First-principles data

Formula; Symmetry; System; lab value; Theory; Remark; Result
(110)-oriented Ag1 Co1 Hf4 surface; P4/mmm; 8.9 Å film; -; mBEEF; -; net magnetization 0.17 Bohr magnetons per atom
(110)-oriented CsCl-type ScIr surface; -; 11.3 Å film; -; r2SCAN; -; "mean nearest-neighbour distance 2.734 Å; slab thickness between the outermost nuclei 9.219 Å; shortest interatomic distance 2.661 Å"
Ag1 Cd1 Ga1 Se2 Te1; Cc; -; -; HSE06; -; calculated bandgap 0.61 eV
Au1 Br3 K1; C2/m; -; -; PBEsol; -; lowest optical-branch frequency at the BZ center (negative for an imaginary mode) 23.57 1/cm
(110)-oriented F6 K1 Rb2 Rh1 surface; Fm-3m; 12.6 Å film; -; vdW-DF3-opt1; -; ionization potential 4.47 eV
(100)-oriented Pd2 Pt1 Sn2 surface; Cmc2_1; 6.5 Å film; -; PBEsol; -; surface formation energy 1.25 J m-2
Ba2Ti3Se8; C2/m; (110) surface, 19.8 Å film; -; PBEsol; -; calculated bandgap 0.61 eV
(110)-oriented Ag1 Al5 Ti4 surface; P4/mmm; 8.0 Å film; -; PBEsol; -; work function 4.22 eV
(110)-oriented Au1 Cu1 Ni2 surface; P4mm; 3.8 Å film; -; BEEF-vdW; doubtful; net magnetization 0.26 Bohr magnetons per atom
Ge2 Ni1 Sr1; P2/m; neutral Ni on the Ge site (site 2 of 3), 32-atom cell, from the pure elements; -; r2SCAN; -; E_form 0.85 eV
Cd3Zn3SSe5; P3m1; neutral Cd vacancy (site 3 of 3), 36-atom cell, from the pure elements; -; LDA; doubtful: it includes the strain energy of another functional's geometry; E_form 3.42 eV
Ni2 Si2 Zr1; I4/mmm; Pb at the Ni position, 1 in 10; -; optB88-vdW; -; D(E) averaged from about 0.4 eV below to about 0.4 eV above EF 0.457 states/eV per atom
Ca2 F2 Te1; I4/mmm; Ag at the Ca position, 1 in 10; -; MACE-MPA-0 (machine-learned potential); -; substitutional energy 3.98 eV
V3C; Cmcm; Nb substituting for V (15-fold site), 1 in 18; -; r2SCAN+SOC; -; D(E) averaged from about 0.4 eV below to about 0.4 eV above EF 0.518 states/eV per atom
Ag3 As1 S4; I-42m; -; Ag3 As1 S4 (Pmn21): volume 22.33 Å³/atom (diffraction); r2SCAN+D3(BJ)-ATM; -; atomic volume 22.4 Å^3/atom
ScAuCuGa; F-43m; (110) surface, 4.5 Å film; -; r2SCAN; -; "mean nearest-neighbour distance 2.638 Å; slab thickness between the outermost nuclei 2.406 Å; shortest interatomic distance 2.620 Å"